[DFT (PBE)] CsLiPt [P4/nmm]: magnetic moment per atom = 0.00 μ_B/atom
[r2SCAN+rVV10] KMnO2 [P21/m]: V/N = 13.8 Å3/atom
[r2SCAN meta-GGA] ReIr [Pmma], without spin polarization: ρ = 21.98 g/cm³, cohesive energy Ec = 7.65 eV/atom, density of states at the Fermi level = 0.447 per eV per atom
[r2SCAN meta-GGA] NaCa2Ir3O9 [Cmcm] (remark: the magnetic order is undecided): maximum magnetic moment on an individual atom = 0.55 Bohr magnetons, μ_0M_s = 0.27 T, Fermi-level spin polarization magnitude = 27 %
[r2SCAN meta-GGA] marcasite FeTe2, without spin polarization: V/N = 21.2 Å3/atom; vs experiment: FeTe2 (Pnnm): volume = 21.44 Å³/atom (diffraction)
[PBEsol, at 300 K with vibrations] LiSc2CoSi2 [P-62m]: mean atomic volume at T = 300 K from the PBEsol functional with lattice vibrations = 15.56 Å3/atom
[HSE06 hybrid DFT] AgCuGa2Te2Se2 [C2]: calculated smallest direct gap = 1.19 eV
[r2SCAN meta-GGA] Pd2AuHg [Fm-3m]: magnetic moment per atom = 0.00 μ_B/atom
[LAK] Rb5NaP2 [P-6m2]: magnetic moment per atom = 0.00 μ_B/atom
[DFT (PBE)] Ca2CoTaO6 [P21/c]: calculated smallest direct gap = 0.82 eV
[DFT (PBE)] HoScS3 [R32], gap: HSE06, wavelength: 589, thickness: 500 (remark: 4f levels left out): calculated Kane energy at the minimum direct band gap = 0.77 eV
[r2SCAN meta-GGA] Ti2Be3Ga [R-3m]: V/N = 12.1 Å3/atom
[HSE06 hybrid DFT] Na2CdO2 [C2]: calculated band gap Eg = 2.25 eV
[r2SCAN+rVV10] Rb2HgS2 [C2/m]: ρ = 4.15 g/cm³, decomposition energy (negative if stable) = 14 meV per atom, cohesive energy Ec = 2.69 eV/atom
[r2SCAN meta-GGA] LiMgRhAu [F-43m]: ρ = 9.48 g/cm³, decomposition energy (negative if stable) = 57 meV per atom, cohesive energy Ec = 3.48 eV/atom, density of states at the Fermi level = 0.23 per eV per atom
[DFT (PBE)] Ba(IO3)2 [R3]: V/N = 22.9 Å3/atom
[r2SCAN meta-GGA] Rb2Pb2O3 [R-3m]: r2SCAN electronic dielectric constant = 4.45
[DD-r2SCANH with spin-orbit coupling] Ba2B6O11 [Fdd2]: minimum direct energy gap less the fundamental gap with the dielectric-dependent hybrid DD-r²SCANH = 0.00 eV
[r2SCAN+U+rVV10] MnNbBr6 [P312]: magnetic moment per atom = 0.00 μ_B/atom
[r2SCAN+U] SrMnHf2O6 [Pmc21]: maximum magnetic moment on an individual atom = 4.20 Bohr magnetons, μ_0M_s = 0.00 T, energy gain of the FM state over the most stable alternative spin configuration = -2 meV per magnetic atom
[DFT (PBE)] Rb3AuSe2 [R-3c]: magnetic moment per atom = 0.00 μ_B/atom
[DFT (PBE)] MnS2 [P-4m2]: V/N = 24.1 Å3/atom; vs experiment: MnS2 (Pa-3): volume = 18.76 Å³/atom (diffraction)
[r2SCAN meta-GGA] Na2AgF4 [P21/c]: V/N = 13.4 Å3/atom
[r2SCAN+D4] SO2Cl2 [Fdd2]: magnetic moment per atom = 0.00 μ_B/atom